Computed values

Compound	Symmetry	Case	experiment	Method	Remark	V/N [Å³ per atom]
Ga₂FeTe₄	#111	uniaxial [001] strain of -3.6%	-	PBEsol	not the ground state	28.8
Zr₂GeAsTe₂	#115	-	-	LDA	-	21.0
Sn₃Ge₂Si₃	#156	at 1.5 gigapascals	-	HISS	-	25.0
Ga₅PAs₄	#119	-	-	r²SCAN	-	22.2
Al₃GaB₂P₆	#156	-	-	PET-OMAD-S (machine-learned potential)	-	17.3
Ag2HgGeSSe3	Cm	-	-	PET-OMat-S (machine-learned potential)	-	26.5
YIn2GaN4	Pmm2	-	-	r²SCAN	-	15.0
chalcopyrite TlAgSe₂	-	under biaxial strain of -0.75% in the (100) plane	unstrained TlAgSe2 (P-31m): volume 28.01 Å³/atom (diffraction)	CAM-B3LYP	-	29.4